When Cs2NaBiF6 (Fm-3m) (on the lattice of Cs2CuBiF6) is calculated with DFT-PBEsol, the harmonic mean of the directional hole effective masses is 5.334 mₑ. When Au<sub>2</sub>CuSn<sub>3</sub> (No. 194) is calculated with DFT-PBEsol, the calculated VBM–CBM gap is 0.00 eV. When V4NbN5 (R-3m) is calculated with MACE-MPA-0 (machine-learned potential) (remark: without LO-TO splitting), the maximum zone-center phonon frequency (no LO-TO splitting) is 460 cm⁻¹. We ran DFT-PBE on InGa5P3As3 (P3m1) and found that its C13 is 30.11 GPa, its C33 is 138.9 GPa and its C44 is 36.67 GPa. When hexagonal indium mononitride (-1.2% biaxial strain in the (11-20) plane) is calculated with WC, the cell volume per atom is 15.3 Å³/atom. When unstrained InN (P63mc) is measured, the volume is 15.39 Å³/atom (diffraction). We ran MACE-MPA-0 (machine-learned potential) on HfSiC<sub>2</sub> (No. 186) (remark: doubtful: it relaxed to a cell whose proportions differ from the given one's by over 8%) and found that its cell volume per atom is 13.0 Å³/atom. We ran PET-OMat-S (machine-learned potential) on AgCrTe2 (P-3m1) and found that its modulus of rigidity (Hill average) is 14.73 GPa, its modulus of elasticity (Hill average) is 40.70 GPa, its C11 is 86.73 GPa, its C12 is 44.45 GPa, its C13 is 47.21 GPa and its C33 is 67.40 GPa. When ordered Sn<sub>0.5</sub>Ge<sub>0.25</sub>Si<sub>0.25</sub>O<sub>2</sub> (No. 10) is calculated with DFT-PBEsol, the cell volume per atom is 10.4 Å³/atom. When HfTiN (No. 65) (-3% biaxial strain in the (100) plane) is calculated with DFT (LDA), the average DOS within approximately ±0.2 eV of the Fermi level is 0.439 states/eV per atom. We ran DFT-r2SCAN on CaLaTi<sub>2</sub>O<sub>6</sub> (No. 225) (at 4.5 GPa) and found that its average DOS within approximately ±0.2 eV of the Fermi level is 0.247 states/eV per atom. We ran DFT (LDA) on LiCdPtSn (No. 216) and found that its cell volume per atom is 16.6 Å³/atom. When In (Im-3m) is calculated with DFT-PBEsol, the average DOS within approximately ±0.2 eV of the Fermi level is 0.445 states/eV per atom, the Fermi-surface average of v<sub>F</sub> is 15.43 10⁵ m/s, the C11 is 44.84 GPa, the C12 is 47.13 GPa and the C44 is 11.48 GPa. When Y2Mn2O7 (Fd-3m) (no spin) is calculated with DFT-PBE (remark: doubtful: it includes the strain energy of another functional's geometry), the ΔE vs. FM start is 1627 meV per Mn atom. We ran AM05 on wolframite-type MgWO4 (P2/c) (+0.8% biaxial strain in the (100) plane) (remark: doubtful: the differences between the cells may be largely numerical noise or rounding) and found that its electron effective mass is 2.24 mₑ. When wurtzite InP (P63mc) (+6.75% shear strain between [11-20] and [1-100]) is calculated with PET-OMat-S (machine-learned potential), the frequency of the lowest Γ-point optical mode (negative values denote imaginary frequencies) is 51.59 cm⁻¹. When Bi2TaNbO8 (Pm) is calculated with rSCAN, the calculated VBM–CBM gap is 2.35 eV. We ran MACE-MPA-0 (machine-learned potential) on ordered In<sub>0.75</sub>Ga<sub>0.25</sub>N (No. 6) (+2% uniaxial strain along [010]) and found that its E(ε) − E(0) is 2.802 meV/atom and its uniaxial stress (+ tensile, − compressive) is 2.989 GPa. We ran LDA (VWN) on ordered GaTe<sub>0.75</sub>S<sub>0.25</sub> (No. 156) and found that its calculated minimum vertical band gap is 0.498 eV. We ran DFT-PBE on Y6MnCoSn (Immm) and found that its cell volume per atom is 25.7 Å³/atom. When BaSrZrTiO6 (Pmm2) (+0.75% uniaxial strain along [001]) is calculated with vdW-DF-C09, the calculated VBM–CBM gap is 2.40 eV. We ran DFT-PBEsol on GaBP<sub>2</sub> (No. 115) (at 20 GPa) and found that its relative volume change is -12.26 %. We ran rev-vdW-DF2 on Pb<sub>4</sub>C<sub>3</sub>Ge (No. 156) and found that its average DOS within approximately ±0.2 eV of the Fermi level is 0.303 states/eV per atom. We ran DFT (LDA) on Ti<sub>2</sub>Pd<sub>2</sub>AlP (No. 160) and found that its formation enthalpy is -0.67 eV per atom. We ran vdW-DF-cx on strontium metaplumbate (No. 221) (remark: doubtful: it includes the strain energy of another functional's geometry) and found that its total-energy difference E − E_Cmcm is 167.4 meV/atom.